1. K2ReI4Cl2 (#139): HSE06 maximum spin magnetic moment on a single atom 2.686 μB
2. InSn (#194), (10-10) facet, 15.9 Å slab: revPBE computed energy band gap 0.00 eV; vs expt.: bulk InSn (phase not stated): band gap = 0 eV (a metal, no gap)
3. rhombohedral Bi (R-3m), (0001) surface, 3.9 Å film: r2SCAN+D4 EA 4.10 eV
4. Ge4Si (C2/m), neutral Ge vacancy (site 1 of 4), 30-atom cell: PBEsol average nearest-neighbor outward relaxation at the defect site -0.365 Å, largest host-atom relaxation distance 0.409 Å
5. InSbTe3 (#160), two-dimensional crystal, 1-layer: PBE+D3(BJ) ΔE_f -0.10 eV atom⁻¹
6. Ti3SeS2 (#8), (010) facet, 4.9 Å slab: PBEsol surface formation energy 1.59 J/m^2
7. VS2 (#136), (100) facet, 14.2 Å slab: PBEsol work function Φ 5.77 eV
8. MnFePtNi5 (#71), Cu_Pt, 1 in every 4 substituted: MACE-MPA-0 (machine-learned potential) substitution energy 0.69 eV
9. GaP, (10-10) film, about 10 Å thick, with As for the outermost P: PBEsol VBM depth below vacuum 4.76 eV
10. HgCdSe2 (#156), (11-20) facet, 6.6 Å slab: RPBE computed energy band gap 1.41 eV
11. TiSnS2Se2 (#10): PBE+D3(BJ) length of lattice vector a 5.791 Å, cell parameter along the b axis 3.564 Å, lattice constant c 6.384 Å
12. rutile-type SiO2, (100) facet, 10.5 Å slab: HSE06@PBE computed smallest valence-to-conduction band gap at the same k-point 6.680 eV; vs expt.: bulk SiO2 (P42/mnm): optical gap = 8.75 eV (single crystal, 290 K, optical absorption threshold)
13. GeSSe (P2/m), sheet, 5 layers: PBE+D3(BJ) (remark: doubtful: the cell may not be fully relaxed) distance between the outermost atomic planes 26.81 Å, mean interlayer distance 5.931 Å
14. AlN, two-dimensional crystal: PET-OMat-S (machine-learned potential) average two-dimensional elastic modulus E_2D 106.2 N/m
15. In3P2Sb (#156), neutral Vac_In (next to 3 P and 1 Sb), 24-atom supercell under +2% (0001) biaxial strain ({111} of the parent cubic lattice), pure-element chemical potentials: PBEsol (remark: doubtful) formation enthalpy 2.37 eV
16. TaP (#109), (110) facet, 8.2 Å slab: PBEsol mean nearest-neighbour (NN) spacing 2.463 Å, z_max − z_min of the slab's atomic positions 7.278 Å, minimum nearest-neighbour distance 2.371 Å